When orthorhombic PbSc2Te4 (space group Pnma) is calculated with HSE, the theoretical min. direct gap is 1.43 eV, the theoretical band gap with SOC is 0.88 eV, the theoretical density is 6.24 g/cc and the decomposition energy ΔEd (compound minus competing phases) is 25 meV/atom.
We ran HSE on monoclinic In2O12W3 (space group Pm) and found that its theoretical min. direct gap is 5.78 eV.
When ThMo2O8 (space group P-3m1) is calculated with r²SCAN, the theoretical min. direct gap is 4.33 eV.
We ran HSE on monoclinic Ge3O17Si2SrY4 (space group P21/m) and found that its theoretical min. direct gap is 5.67 eV, its theoretical density is 4.41 g/cc and its decomposition energy ΔEd (compound minus competing phases) is 8 meV/atom.
We ran HSE on monoclinic GaP2Rb (space group P21) and found that its theoretical min. direct gap is 2.64 eV.
Experimentally, OSZr (cubic, P213) has a density of 4.87 g/cm³. We ran HSE on tetragonal OSZr (space group P4/nmm) and found that its theoretical min. direct gap is 1.60 eV, its theoretical density is 5.68 g/cc and its decomposition energy ΔEd (compound minus competing phases) is 27 meV/atom.
We ran HSE on Hf2IrCuSn2 (space group P-4m2) and found that its theoretical min. direct gap is 0.32 eV.
We ran HSE on rhombohedral AsBiSSn (space group R3m) and found that its theoretical min. direct gap is 0.34 eV.
Experiment gives Al2Fe3Si3 (P-1) a band gap of 0.18 eV (polycrystal, Arrhenius plot of resistivity). We ran HSE on tetragonal Al2Fe3Si3 (space group P-4n2) and found that its theoretical min. direct gap is 1.07 eV.
When monoclinic ScSe2 (space group C2/m) is calculated with HSE, the theoretical min. direct gap is 1.69 eV.
When rhombohedral ClErO (space group R-3m) is calculated with HSE (remark: 4f levels left out), the theoretical min. direct gap is 6.44 eV.
We ran r²SCAN on orthorhombic AlAsGe2 (space group Pmm2) and found that its theoretical min. direct gap is 0.79 eV and its theoretical band gap with SOC is 0.61 eV.
Measurements on LiI (Fm-3m) find a band gap of 6.0 eV. When LiI (space group I4/mmm) is calculated with HSE, the theoretical min. direct gap is 4.48 eV.
We ran HSE on pyrite-type MgTe2 (space group Pa-3) and found that its theoretical min. direct gap is 1.83 eV.
When orthorhombic IrO7Sm3 (space group P212121) is calculated with HSE (remark: 4f levels left out), the theoretical min. direct gap is 1.68 eV.
We ran HSE on cubic BF7S (space group I23) and found that its theoretical min. direct gap is 7.88 eV.
We ran HSE on calcite-type BGaO3 and found that its theoretical min. direct gap is 6.36 eV.
When orthorhombic In3Li2SbSi2 (space group Imm2) is calculated with HSE, the theoretical min. direct gap is 0.87 eV.
When rhombohedral GaI6Sb (space group R-3) is calculated with HSE06+D3, the theoretical min. direct gap is 2.69 eV, the theoretical density is 4.98 g/cc and the decomposition energy ΔEd (compound minus competing phases) is 47 meV/atom.
We ran HSE on Be4O3(SeO4) (space group P1) and found that its theoretical min. direct gap is 5.70 eV and its theoretical band gap with SOC is 5.70 eV.
Experimentally, Cu2HgS4Si (wurtz-stannite, Pmn21) has a density of 5.218 g/cm³ (300 K, X-ray). We ran HSE on tetragonal Cu2HgS4Si (space group I-42m) and found that its theoretical min. direct gap is 1.65 eV, its theoretical density is 5.15 g/cc and its decomposition energy ΔEd (compound minus competing phases) is -29 meV/atom.
We ran r2SCANh on Ga4GeTe2Se2 (space group C2) and found that its theoretical min. direct gap is 1.87 eV and its theoretical density is 5.25 g/cc.
When Mg2SnO4 (space group Cmmm) is calculated with HSE, the theoretical min. direct gap is 5.18 eV.
We ran r²SCAN on BeGaB3O7 (space group P63mc) and found that its theoretical min. direct gap is 5.24 eV.